Computed values

compound  space group  system  functional  remark  result  expt.
rock-salt GaN  Fm-3m  -  LDA  doubtful: the pseudopotential, basis or grid may have caused an error; without LO-TO splitting  top zone-centre optical mode 316 cm^-1  GaN (F-43m): highest zone-centre phonon = 552 cm⁻¹
BaCdCO3F2  P63/m  -  PBEsol  -  directionally averaged hole effective mass (harmonic mean) 2.413 mₑ; G_Hill 26.95 GPa; polycrystalline Young's modulus (Hill) 70.65 GPa; c11 125.5 GPa; c12 74.41 GPa  -
In5P4As  Imm2  -  GFN1-xTB (tight binding)  -  lowest optical-branch frequency at the BZ center (negative for an imaginary mode) 35.70 cm^-1  -
Ba3S2Se  P-3m1  on the lattice of Pb3S2Se  TASK  -  theoretical Eg (direct) 2.906 eV  -
Li₂Mg₂TlGaO₆  C2, monoclinic  -0.75% biaxial strain in the (001) plane  PBEsol  -  lowest optical-branch frequency at the BZ center (negative for an imaginary mode) 125.8 cm^-1; direction-averaged optical dielectric constant 4.439; zero-frequency electronic refractive index (directional average) 2.107  -
rhombohedral BiFeO₃  -  -  r²SCAN  -  lowest optical-branch frequency at the BZ center (negative for an imaginary mode) 81.48 cm^-1  -
Bi₂Te₃  C2/m, monoclinic  -  HSE06+D3(BJ)  doubtful: it includes the strain energy of another functional's geometry  total energy with respect to the R3̄m structure 67.53 meV/atom  -
27R-SiC  R3m  -  r2SCAN+D3(BJ)  -  theoretical Eg (direct) 3.616 eV  SiC (3C, F-43m): smallest direct gap = 6.0 eV (298 K)